[GFN1-xTB (tight binding)] WMoS2Se2 (P-6m2, #187): calculated smallest valence-to-conduction band gap at the same k-point = 1.420 eV; vs experiment: WMoS2Se2 (alloy, P63/mmc): optical gap = 1.74 eV (nanostructure, UV-Vis absorbance)
[r2SCAN meta-GGA] ScAl2GaO6 (R3, #146), +1.12% shear strain between [1-100] and [0001]: calculated VBM–CBM gap = 5.24 eV
[DFT (PBEsol)] TaMn3Zn4 (Cmmm, #65), +0.75% biaxial strain in the (100) plane: density of states N(E) averaged over approximately EF ± 0.2 eV = 0.632 states/eV per atom, spin polarization P close to the Fermi level = -16.52 %, maximum local spin moment = 2.859 μ_B, strain energy Es = 0.363 meV atom⁻¹, direction-averaged in-plane stress σip (positive for tension) = 0.563 GPa
[WC] hexagonal BaBr2: calculated VBM–CBM gap = 4.03 eV
[DFT-LDA] Co2MoVSb4 (P-6m2, #187): ρ = 8.956 g/cm^3, nearest-neighbor distance averaged over all atoms = 2.541 Å, lattice constant a = 3.675 Å, c = 11.91 Å, mean distance between the antimony site and the 6 closest atoms = 2.597 Å
[DFT (PBE)] Zr3O (R-3c, #167), +1% uniaxial strain along [0001]: mean lateral strain ε_lat = -0.291 %
[DFT-LDA] TaWCSi (R3m, #160), -2% biaxial strain in the (0001) plane: calculated VBM–CBM gap = 0.00 eV
[SevenNet-l3i5+D3(BJ) (machine-learned potential)] LaYAl2O6 (R32, #155), +1% uniaxial strain along [0001]: volume per atom = 10.7 Å^3/atom